Simulation summary

Crystal  Symmetry  System  Theory  Result  measured
TiNiSb  F-43m  -  vdW-DF3-opt2  calculated Eg 0.00 eV  -
trigonal Te  P3121  -  rVV10  mean atomic volume 35.7 Å3/atom  volume 33.99 Å³/atom (diffraction)
cubic vanadium monoxide  -  -  optB88-vdW  mean atomic volume 9.5 Å3/atom  volume 8.57 Å³/atom (diffraction)
Ta2AlC MAX phase  -  -  r²SCAN+rVV10  cohesive energy 7.63 eV per atom  -
L12 Mn3Ir  Pm-3m  -  MS2  local spin moment on Mn 3.00 μ_B  ordered moment 2.6 μB (L12 (AuCu3 type), for Mn)
Bi12SiO20  I23  -  DFT (PBE)  bulk modulus 51 GPa  bulk modulus 63 GPa (powder, synchrotron X-ray diffraction under pressure)
chromium(II) chloride  Pnnm  -  B3LYP  calculated direct gap Eg^dir 4.19 eV  -
lithium zinc phosphide  F-43m  -  r2SCAN meta-GGA  calculated direct gap Eg^dir 2.13 eV  -
delafossite CuFeO2  R-3m  -  vdW-DF2  local spin moment on Fe 3.56 μ_B  ordered moment 4.4 μB (for Fe, by neutron diffraction)
erbium orthovanadate  I4_1/amd  -  optB88-vdW  elastic tensor component C33 314 GPa; elastic tensor component C44 47.5 GPa; elastic tensor component C66 19.6 GPa  C33 313 GPa (Brillouin scattering), C44 50.1 GPa (Brillouin scattering), C66 17.7 GPa (Brillouin scattering)
cyanospinel potassium tetracyanozincate  -  -  r2SCAN meta-GGA  bulk modulus 18 GPa  -
hcp Ho  P63/mmc  -  BLYP  a 3.637 Å; lattice parameter c 5.637 Å  a = 3.576, c = 5.617 Å (hcp, 293 K)
hexagonal pentatitanium trisilicide  -  -  BLYP  elastic tensor component C33 233 GPa; elastic tensor component C44 77.4 GPa; elastic tensor component C66 72.7 GPa  C33 268 GPa (hexagonal Ti5Si3, 298 K), C44 93 GPa (hexagonal Ti5Si3, 298 K), C66 89.3 GPa (single crystal, rectangular parallelepiped resonance)
demicheleite-(Br) (bismuth sulfobromide)  -  on the r2SCAN+rVV10 structure  G0W0 from PBE  calculated direct gap Eg^dir 2.83 eV  BiSBr (Pnma): smallest direct gap 2.03 eV (film, photothermal deflection spectroscopy)
Li2WO3(TeO3)  P2_1/c  -  vdW-DF3-opt2  ΔEf -2.03 eV per atom  -
zinc-blende aluminum phosphide  F-43m  -  r²SCAN+D4  shear modulus (isotropic average) 51.7 GPa; polycrystalline elastic modulus E 131 GPa; effective isotropic Poisson ratio 0.264; elastic tensor component C11 139 GPa; elastic tensor component C12 68.9 GPa; elastic tensor component C13 68.9 GPa  -